Simulation summary

## Hf2Ti2AlN3 (space group P-3m1), +1.5% biaxial strain in the (0001) plane
PBE results
average DOS within approximately ±0.4 eV of the Fermi level: 0.304 states/eV per atom

## NbPtSe$_2$Te$_2$ (space group P2/m)
optB88-vdW results
enthalpy of formation: -0.36 eV atom⁻¹

## PdSb2 (space group C2/c), -2.4% biaxial strain in the (001) plane
PBEsol results
average volume per atom: 24.1 Å^3/atom
experiment: unstrained PdSb2 (Pa-3): volume 22.45 Å³/atom (diffraction)

## CaMg2Bi2 (space group P-3m1), +0.5% biaxial strain in the (0001) plane
HSE06@PBE results
calculated electronic band gap: 1.10 eV

## Hf$_3$CoNiSi$_3$ (space group Amm2), (001)-plane biaxial strain: -1.6%
PBE results
longest Hf bond length in the first coordination shell: 3.401 angstrom
lattice strain perpendicular to the (001) planes: 1.523 %

## TaMo$_3$As$_4$ (space group Cmc2$_1$), shear strain of +6.75% between the [001] and [010] directions
PBE results
average DOS within approximately ±0.4 eV of the Fermi level: 0.619 states/eV per atom
strain energy per atom: 29.20 meV/atom
τ: 8.091 GPa

## In$_3$P$_2$As (space group I$\bar{4}$m2)
GW (G0W0 from PBE) results
calculated minimum direct band gap: 0.788 eV

## tetragonal perovskite barium titanium oxide, +1.6% [001] uniaxial strain, lateral dimensions fixed
HSE06 results
calculated electronic band gap: 3.23 eV
experiment: unstrained BaTiO3 (perovskite, P4mm): band gap 3.3 eV (approximate)

## Bi2Pd (space group I4/mmm), -3.6% uniaxial strain along [110]
LDA results
average volume per atom: 23.8 Å^3/atom
experiment: unstrained Bi2Pd (I4/mmm): volume 24.46 Å³/atom (diffraction)

## BaPbSn$_2$Se$_6$ (space group P4/mmm)
PBE results
remark: doubtful: it includes the strain energy of another functional's geometry
enthalpy of formation: -0.41 eV atom⁻¹

## SnGeSi$_4$O$_{12}$ (space group C2), pressure: 2 GPa
PBE results
calculated minimum direct band gap: 3.742 eV

## ordered SrZr$_{0.25}$Ti$_{0.75}$O$_3$ (space group Pmmm)
PBEsol results
electron effective mass: 0.60 m_0

## Co$_3$Pt (space group Pm$\bar{3}$m), pressure: 10 GPa
SevenNet-l3i5 (machine-learned potential) results
softest optical mode frequency at q = 0 (negative if unstable): 12.96 cm^-1

## ordered Ge$_{0.25}$Si$_{0.75}$O$_2$ (space group P312)
HSE06@PBE results
calculated electronic band gap: 6.43 eV

## Sm3Co7C2 (space group P63/mmc)
PBE results
lattice parameter a: 5.103 angstrom
c: 14.01 angstrom

## PtMn$_3$ (space group Pm$\bar{3}$m)
SevenNet-l3i5 (machine-learned potential) results
shear modulus (VRH average): 82.70 GPa
E$_{Hill}$: 224.5 GPa
C11: 320.4 GPa
C12: 233.4 GPa
C44: 127.0 GPa
Hill-averaged Poisson ratio: 0.357

## Ba$_2$VRuO$_6$ (space group P4/mmm), shear strain of +1.2% between the [100] and [001] directions
PET-OMat-S (machine-learned potential) results
strain energy per atom: 0.547 meV/atom
τ: 1.123 GPa

## RuNbO$_4$ (space group Cmmm), pressure: 15 GPa
PBE results
magnetization M: 0.01 Bohr magnetons per atom

## Cs$_2$CdSeSO$_6$ (space group R$\bar{3}$m), R$\bar{3}$m ordered phase, 0% dissimilar pairs
r²SCAN results
energy per atom referenced to the R3m atomic arrangement: 2.150 meV/atom

## ordered Ga$_{0.75}$Al$_{0.25}$P$_{0.25}$As$_{0.75}$ (space group Amm2), uniaxial [010] strain of +1.6%
PBE results
m$_h$* (harmonic average over directions): 0.118 m_0
strain energy per atom: 1.873 meV/atom
stress along the uniaxial loading direction (positive for tension): 1.694 GPa

## ZrSiTe (space group P4/nmm)
rev-vdW-DF2 results
remark: without LO-TO splitting
highest-frequency Γ mode without LO–TO splitting: 328 cm^-1

## ScFeBC (space group P4mm)
MACE-MPA-0 (machine-learned potential) results
enthalpy of formation: -0.28 eV atom⁻¹

## ordered Mg$_{0.5}$Cd$_{0.5}$Sn$_{0.5}$Ge$_{0.5}$O$_3$ (space group R3), (0001)-plane biaxial strain: -1.5%
r²SCAN results
calculated minimum direct band gap: 2.434 eV

## ordered W$_{0.5}$Mo$_{0.5}$Se$_2$ (space group P$\bar{6}$m2), (0001)-plane biaxial strain: +1.5%
PBE+D3(BJ) results
strain energy per atom: 5.922 meV/atom
mean in-plane stress (negative in compression): 3.219 GPa

## CdCl2-type cadmium(II) bromide
HSE06@PBE results
calculated minimum direct band gap: 3.992 eV
experiment: optical gap 4.96 eV (lowest exciton absorption band)

## TiMo (space group Cmmm)
revTPSS results
total density of states (TDOS) at E$_F$: 1.195 states/eV per atom
average electron speed at the Fermi level: 4.392 10⁵ m/s

## ZrVSe$_4$ (space group Pc), (001)-plane biaxial strain: +0.8%
PBEsol results
average DOS within approximately ±0.4 eV of the Fermi level: 0.380 states/eV per atom
spin polarisation near the Fermi level: 72.18 %
largest local spin magnetic moment μ$_{spin}$: 1.258 Bohr magnetons
strain energy per atom: 0.940 meV/atom
mean in-plane stress (negative in compression): 0.904 GPa

## zinc metagermanate ilmenite
GLLB-SC results
calculated minimum direct band gap: 4.167 eV

## ordered Al$_{0.75}$Ga$_{0.25}$Sb$_{0.5}$As$_{0.5}$ (space group Fmm2), (001)-plane biaxial strain: +0.8%
PBE results
calculated minimum direct band gap: 0.479 eV

## CuAl5 (space group P-3m1), -4.5% uniaxial strain along [0001]
LDA results
remark: doubtful
average DOS within approximately ±0.4 eV of the Fermi level: 0.336 states/eV per atom

## Zn2SeTe (space group P3m1)
PBE results
remark: without LO-TO splitting
highest-frequency Γ mode without LO–TO splitting: 197 cm^-1

## Al2PAs (space group P3m1), +2.4% shear strain between [1-100] and [0001]
HSE06@PBE results
calculated minimum direct band gap: 2.698 eV